When a neutral C interstitial (C(i)) in Rh4Zn2SnSi [P4/mmm] (32-atom cell) is calculated with PBEsol, the density of states within about 0.4 eV of the Fermi energy is 0.312 states/eV per atom.
When a TiRh2Si(1 0 0) slab [I4/mmm] (5.9 Å film) is calculated with r²SCAN, the surface energy σ is 2.31 J/m².
We ran OFR2 on a neutral vanadium vacancy (Vac(V)) (14-fold site) in V6Ge2P [P31m] (27-atom cell, from the pure elements) (remark: doubtful: it includes the strain energy of another functional's geometry) and found that its energy of formation is 1.23 eV.
When rock-salt lead telluride [Fm-3m] is calculated with PBEsol, the calculated largest energy gap near the Fermi level is 0.646 eV and the calculated ε(lowest unoccupied) − ε(highest occupied) is 0.646 eV. As measured, PbTe (Fm-3m) has a band gap of 0.19 eV (rock salt, 4 K, earlier experiment).
When a (101) film of CdO (about 10 Å thick) is calculated with WC, the calculated minimum direct band gap is 0.955 eV.
When Nb substituting for Zr in LaZrSi [P4/nmm] (1 in 8) is calculated with r²SCAN, the substitutional energy is 0.22 eV.
We ran r²SCAN+D3(BJ) on Na2YScSe4 [P2/m] and found that its ΔHf is -1.94 eV per atom.
When La2SeS3 [Imm2] is calculated with PBEsol, the atomic volume is 25.9 Å3/atom.
When the (110) surface of CdSbSe2I [C2/m] (7.9 Å film) is calculated with PBEsol, the valence band maximum below the vacuum level is 5.83 eV.
When a S atom occupying an O lattice site (SO) (site 4 of 4) in Ba3Sr4O7 [Immm] (1 in 14) is calculated with HSE06, the unit-cell edge length a is 3.794 angstrom, the cell parameter along the b axis is 5.413 angstrom, the lattice parameter c is 26.87 angstrom, the average bond length at the dopant site (6 nearest neighbors) is 2.906 angstrom and the relative variation of the volume per atom is 4.361 %.
When FrAgSnCl6 [P312] is calculated with HISS, the calculated Eg is 4.26 eV.
We ran HSE06 on Na2AgAsS4 [I-4] and found that its calculated largest energy gap near the Fermi level is 2.253 eV and its calculated ε(lowest unoccupied) − ε(highest occupied) is 2.253 eV.
We ran r²SCAN on a Sb atom occupying a Nb lattice site (SbNb) in Nb2AlC MAX phase [P63/mmc] (1 in 16) and found that its unit-cell edge length a is 3.111 angstrom, its lattice parameter c is 14.17 angstrom, its average bond length at the dopant site (3 nearest neighbors) is 2.660 angstrom and its relative variation of the volume per atom is 1.955 %.
When RbLiRuF6 [P312] is calculated with r²SCAN+rVV10, the magnetization M is 0.22 μ_B/atom.
When SnSSe [Pmc21] is calculated with HSE06+D3(BJ), the median energy of optical transitions is 5.711 eV.
We ran LDA on a Hf atom occupying an Y lattice site (HfY) in MgYRh [P31m] (1 in 9) and found that its density of states within about 0.4 eV of the Fermi energy is 0.579 states/eV per atom.